{"formula": "scheelite-type YVO₄", "xc": "the RPA on the bulk modulus (on r2SCAN's orbitals)", "random phase approximation (RPA) bulk modulus B [GPa]": 157, "lab value": "bulk modulus = 138 GPa (powder, high-pressure XRD)"}
{"formula": "TiNb₃", "sg": "P4/mmm", "xc": "DFT (r2SCAN)", "B0 [GPa]": 150}
{"formula": "HfNb₃C₄", "sg": "Pm3̄m", "case": "dilute limit of P doping", "xc": "DFT (r2SCAN)", "solution energy of P on the C site [eV]": 0.95, "solution energy of P on the C site at saturation [eV]": 1.98, "volume change per P atom substituting for C [Å³]": 11.0}
{"formula": "Ti₅MnCo₆", "sg": "Immm", "xc": "DFT (r2SCAN)", "B0 [GPa]": 163}
{"formula": "BiRhS", "sg": "P2₁3", "xc": "hybrid DFT (HSE06)", "valence-band Nv*K* at the HSE06 level": 5.9, "smallest principal hole effective mass (HSE06) [m0]": 0.38, "largest principal hole effective mass (HSE06) [m0]": 0.38, "smallest HSE06-calculated vertical energy distance from the hole band to the next band near the VB edge [eV]": 0.43, "assured HSE06 complexity factor for holes": 5.9, "assured HSE06 hole DOS effective mass [m0]": 1.25}
{"formula": "YPdGa₂", "sg": "Cmcm", "xc": "DFT (r2SCAN)", "V/N [Å³/atom]": 18}
{"formula": "YGe₂", "sg": "Cmcm", "case": "(111) surface", "xc": "DFT (r2SCAN)", "γ_surf [J/m^2]": 0.7}
{"formula": "CaNb₄O₈", "sg": "Cm", "xc": "r2SCAN+rVV10", "V/N [Å³/atom]": 12}
{"formula": "cubic LaAlO₃", "sg": "Pm3̄m", "case": "(211) surface", "xc": "DFT (r2SCAN)", "ionization energy [eV]": 6.5}
{"formula": "La2Rh2Au", "sg": "Cmmm", "xc": "DFT (r2SCAN)", "V/N [Å³/atom]": 23}
{"formula": "Fe₂WO₆", "sg": "P4₂/mnm", "xc": "r2SCAN+U+rVV10", "V/N [Å³/atom]": 11, "lab value": "Fe2WO6 (Pbcn): volume = 10.59 Å³/atom (diffraction)"}
{"formula": "MnGa2Se4", "sg": "I-4", "xc": "DFT (r2SCAN)", "V/N [Å³/atom]": 25, "lab value": "volume = 24.76 Å³/atom (diffraction)"}
{"formula": "CuHg₂AlSe₄", "sg": "I4̄", "xc": "r2SCAN+rVV10", "volumetric mass density [g/cm³]": 6.75, "ΔE vs. competing phases [meV atom⁻¹]": 7, "E_coh per atom [eV per atom]": 3.01}
{"formula": "A15 Mo3Sn", "sg": "Pm-3n", "xc": "DFT (r2SCAN)", "V/N [Å³/atom]": 17}
{"formula": "Co5Ga", "sg": "C2/m", "xc": "DFT (r2SCAN)", "V/N [Å³/atom]": 11}
{"formula": "Y31NbAg32", "sg": "Im-3m", "xc": "DFT (LDA)", "volumetric mass density [g/cm³]": 7.44, "ΔE vs. competing phases [meV atom⁻¹]": 31, "DOS at the Fermi level [per eV per atom]": 0.61}